{"formula": "AlGa₂PSb₂", "sg": "P3m1", "xc": "SCAN", "remark": "doubtful: it includes the strain energy of another functional's geometry", "formation energy [eV per atom]": -0.2}
{"formula": "Al₂GaInO₆", "sg": "P3̄m1", "case": "on the lattice of ScInAl2O6", "xc": "HSE06+BSE", "refractive index at 589 nm with excitons": 1.988}
{"formula": "Cd₅Se₆Zn", "sg": "C2", "xc": "optPBE-vdW", "formation energy [eV per atom]": -0.5}
{"formula": "GaIn₃O₆", "sg": "R3", "xc": "r²SCAN", "formation energy [eV per atom]": -1.9}
{"formula": "CoAl4", "sg": "R-3m", "xc": "EAM (force field)", "volume [Å³ per atom]": 15}
{"formula": "Al₂IrPt", "sg": "Cmme", "xc": "PET-OMAD-S (machine-learned potential)", "bulk modulus [GPa]": 199}
{"formula": "cubic boron arsenide", "xc": "r²SCAN0", "calculated band gap [eV]": 2.6, "measured": "band gap = 1.8 eV (approximate value)"}
{"formula": "titanium dioxide-B", "case": "+0.5% uniaxial strain along [010]", "xc": "r²SCAN", "energy relative to the unstrained cell [meV/atom]": 0.236, "uniaxial stress, positive in tension [GPa]": 1.264}
{"formula": "ceria (cerium dioxide)", "sg": "Fm3̄m", "case": "-2.4% biaxial strain in the (001) plane, other dimensions held", "xc": "GGA-PBEsol", "calculated band gap [eV]": 2.1, "measured": "unstrained CeO2 (fluorite, Fm-3m): band gap = 3.23 eV (diffuse reflectance)"}
{"formula": "Al₂InN₅Sc₂", "sg": "R3̄m", "case": "at 8 GPa", "xc": "GGA-PBEsol", "volume [Å³ per atom]": 10}
{"formula": "L12 CrNi3", "sg": "Pm-3m", "case": "-2% uniaxial strain along [001]", "xc": "r²SCAN", "density [g/cm³]": 8.663, "mean distance to the nearest neighbour [Å]": 2.480, "shortest distance from Cr to its first shell of neighbours [Å]": 2.480, "longest distance from Cr to its first shell of neighbours [Å]": 2.514, "mean transverse strain [%]": 0.797}
{"formula": "Cd₂Hg₃Se₈Zn₃", "sg": "P3m1", "xc": "GGA-PBEsol", "volume [Å³ per atom]": 26}
{"formula": "Br₃Cl₂In₅", "sg": "C2/m", "xc": "PET-MAD-S 1.6 (machine-learned potential)", "bulk modulus [GPa]": 20}
{"formula": "KS₂Y", "sg": "R3̄m", "case": "-1% biaxial strain in the (11-20) plane", "xc": "GGA-PBEsol", "energy relative to the unstrained cell [meV/atom]": 1.575, "mean in-plane stress, positive in tension [GPa]": -1.024}
{"formula": "ZrAg5O3", "sg": "P31m", "xc": "vdW-DF2", "volume [Å³ per atom]": 18}
{"formula": "CaMoO₄ (calcium molybdate)", "sg": "Cmcm", "case": "on the lattice of SrMoO4", "xc": "HSE", "calculated smallest direct gap [eV]": 5.394, "measured": "unstrained CaMoO4 (I41/a): band gap = 3.87 eV (powder, optical band gap)"}
{"formula": "N₃Ti₂Y", "sg": "P3̄m1", "case": "on the lattice of YZr2N3", "xc": "r²SCAN", "resistivity times mean free path, ρλ (along c) [10⁻¹⁶ Ω m²]": 32.12}
{"formula": "CdI₄LiNa", "sg": "P2/m", "xc": "GGA-PBEsol", "volume [Å³ per atom]": 33}
{"formula": "Na5PS", "sg": "P4/mmm", "xc": "PBEsol+D3(BJ)", "volume [Å³ per atom]": 20}
{"formula": "Au₂Ba₂In", "sg": "Immm", "xc": "HSE", "density of states within about 0.2 eV of the Fermi level [states/eV per atom]": 0.587}
{"formula": "CMgNi₂Rh", "sg": "P4/mmm", "xc": "OFR2", "remark": "doubtful: it includes the strain energy of another functional's geometry", "formation energy [eV per atom]": -0.2}
{"formula": "BeHg₂Se₅Zn₂", "sg": "I4̄m2", "case": "+2.4% uniaxial strain along [100]", "xc": "PET-OMAD-S+D3(BJ) (machine-learned potential)", "lowest optical phonon at the zone centre (negative if imaginary) [cm⁻¹]": 25.42}
{"formula": "Ni₆P₄Zr", "sg": "P6̄m2", "xc": "rVV10", "volume [Å³ per atom]": 12}
{"formula": "CuSr₂Zn", "sg": "Amm2", "xc": "GGA-PBEsol", "lowest optical phonon at the zone centre (negative if imaginary) [cm⁻¹]": 85.33, "electron-phonon coupling constant λ": 0.272, "electrons' mean free path at 300 K [nm]": 9.635}